formula; space group; case; expt.; theory; remark; result
scandium germanide ScGe2; Cmcm; -; -; DFT (PBEsol); -; "G 64 GPa; E-modulus 155 GPa"
lithium yttrium telluride LiYTe5; Cmcm; H in an interstitial position (H_{i}); -; DFT (r2SCAN); -; "binding energy of a single interstitial H atom -0.59 eV; change in cell volume induced by one extra hydrogen atom 9.5 Å³; difference in total cell magnetic moment (with minus without one interstitial H atom) 0.00 μ_B"
ThCu4Ag; F-43m; (111) surface; -; DFT (r2SCAN); on the Ag side of (111), nearest to Cu and Th; final-state energy for CH4 dissociation onto adjacent sites (r2SCAN) 0.56 eV
ordered Ge0.75Si0.25Te; Pmn21; -; -; r²SCAN+rVV10; -; "density 5.96 g cm⁻³; energy relative to competing phases 110 meV per atom; cohesive energy Ec 3.32 eV/atom"
nickel ruthenium copper hydride NiRu4Cu3H2; P3m1; -; -; DFT (r2SCAN); -; "G 89 GPa; E-modulus 235 GPa"
CuInS2; C222; -; CuInS2 (I-42d): formation enthalpy -221.7 kJ/mol; PBE0; -; formation energy per atom -0.65 eV/atom
Ca2Zr3Ge4; P21/c; -; -; DFT (PBEsol); -; "G 55 GPa; E-modulus 137 GPa"
LiTi2Ta6Nb10C15S6; C2/m; -; -; DFT (r2SCAN); -; "elongation of the Wulff polyhedron 1.12; flatness of the Wulff polyhedron 6.35; area fraction of the dominant facet family in the Wulff shape 78 %; average surface energy of the equilibrium crystal shape 0.61 J/m^2; 5 nm particle formation energy -0.776 eV/atom; sphericity of the equilibrium crystal shape 0.52"